r²SCAN predicts that Mg2Ga (space group No. 129) (on the lattice of Mg2Si) has a phonon-limited in-plane resistivity ρ_ab at 300 K of 9.215 uOhm cm, a phonon contribution to the c-axis resistivity at 300 K of 18.01 uOhm cm, a total EPC strength λ of 0.401 and an electron MFP at 300 K of 11.95 nm.
r²SCAN predicts that Sc2GeSe (space group R-3m) (on the lattice of Sc2GeS) has a phonon-limited in-plane resistivity ρ_ab at 300 K of 18.25 uOhm cm, a phonon contribution to the c-axis resistivity at 300 K of 20.65 uOhm cm, a total EPC strength λ of 0.130 and an electron MFP at 300 K of 20.45 nm.
r²SCAN predicts that Ti2Ru4AgAl3 (space group No. 99) has a phonon-limited in-plane resistivity ρ_ab at 300 K of 14.44 uOhm cm, a phonon contribution to the c-axis resistivity at 300 K of 79.63 uOhm cm, a total EPC strength λ of 0.300 and an electron MFP at 300 K of 10.92 nm.
GGA-PBEsol gives Ti2AlC (space group No. 160) a phonon-limited in-plane resistivity ρ_ab at 300 K of 9.604 uOhm cm, a phonon contribution to the c-axis resistivity at 300 K of 71.03 uOhm cm, a total EPC strength λ of 0.160 and an electron MFP at 300 K of 14.15 nm. Experiment gives Ti2AlC (P63/mmc) a resistivity of 22.6 μΩ cm (298 K, electrical conductivity).
r²SCAN gives Ti3CuN (space group No. 194) (on the lattice of Ti3AuN) (remark: doubtful) a phonon-limited in-plane resistivity ρ_ab at 300 K of 99.09 uOhm cm, a phonon contribution to the c-axis resistivity at 300 K of 76.36 uOhm cm, a total EPC strength λ of 0.281 and an electron MFP at 300 K of 2.849 nm.
r²SCAN gives Ti3Au2Ga (space group No. 123) a phonon-limited in-plane resistivity ρ_ab at 300 K of 22.77 uOhm cm, a phonon contribution to the c-axis resistivity at 300 K of 54.09 uOhm cm, a total EPC strength λ of 0.573 and an electron MFP at 300 K of 3.569 nm.
r²SCAN gives V2CGe MAX phase (at 6 GPa) a phonon-limited in-plane resistivity ρ_ab at 300 K of 25.30 uOhm cm, a phonon contribution to the c-axis resistivity at 300 K of 24.81 uOhm cm, a total EPC strength λ of 0.436 and an electron MFP at 300 K of 5.217 nm. As measured, V2CGe (P63/mmc) at ambient pressure has a resistivity of 36 μΩ cm (300 K) and a resistivity of 21 μΩ cm (295 K).
r²SCAN predicts that V2W3N5 (space group No. 187) has a phonon-limited in-plane resistivity ρ_ab at 300 K of 22.17 uOhm cm, a phonon contribution to the c-axis resistivity at 300 K of 27.15 uOhm cm, a total EPC strength λ of 0.659 and an electron MFP at 300 K of 4.253 nm.
r²SCAN gives TaW2MoP4 (space group P3m1) a phonon-limited in-plane resistivity ρ_ab at 300 K of 21.00 uOhm cm, a phonon contribution to the c-axis resistivity at 300 K of 15.62 uOhm cm, a total EPC strength λ of 0.331 and an electron MFP at 300 K of 7.613 nm.
r²SCAN gives Lu2SnN (space group No. 166) a phonon-limited in-plane resistivity ρ_ab at 300 K of 16.71 uOhm cm, a phonon contribution to the c-axis resistivity at 300 K of 65.06 uOhm cm, a total EPC strength λ of 0.284 and an electron MFP at 300 K of 10.21 nm.
r²SCAN predicts that Mo2NiSi2 (space group No. 127) (remark: doubtful) has a phonon-limited in-plane resistivity ρ_ab at 300 K of 111.5 uOhm cm, a phonon contribution to the c-axis resistivity at 300 K of 69.93 uOhm cm, a total EPC strength λ of 0.360 and an electron MFP at 300 K of 3.083 nm.
r²SCAN gives TiVN (space group P3m1) a phonon-limited in-plane resistivity ρ_ab at 300 K of 42.37 uOhm cm, a phonon contribution to the c-axis resistivity at 300 K of 30.71 uOhm cm, a total EPC strength λ of 0.211 and an electron MFP at 300 K of 7.408 nm.
r²SCAN gives Mg2ZrPt3 (space group No. 123) (on the lattice of Mg2TaPt3) a phonon-limited in-plane resistivity ρ_ab at 300 K of 9.251 uOhm cm, a phonon contribution to the c-axis resistivity at 300 K of 10.35 uOhm cm, a total EPC strength λ of 0.391 and an electron MFP at 300 K of 19.33 nm.
r²SCAN predicts that Ti2CAs (space group No. 160) has a phonon-limited in-plane resistivity ρ_ab at 300 K of 37.68 uOhm cm, a phonon contribution to the c-axis resistivity at 300 K of 30.08 uOhm cm, a total EPC strength λ of 0.693 and an electron MFP at 300 K of 3.105 nm.
r²SCAN predicts that SrLuZn2Ga2 (space group P-3m1) has a phonon-limited in-plane resistivity ρ_ab at 300 K of 21.36 uOhm cm, a phonon contribution to the c-axis resistivity at 300 K of 49.28 uOhm cm, a total EPC strength λ of 0.394 and an electron MFP at 300 K of 8.065 nm.
r²SCAN predicts that CaCu (space group No. 166) has a phonon-limited in-plane resistivity ρ_ab at 300 K of 7.939 uOhm cm, a phonon contribution to the c-axis resistivity at 300 K of 10.23 uOhm cm, a total EPC strength λ of 0.195 and an electron MFP at 300 K of 17.31 nm.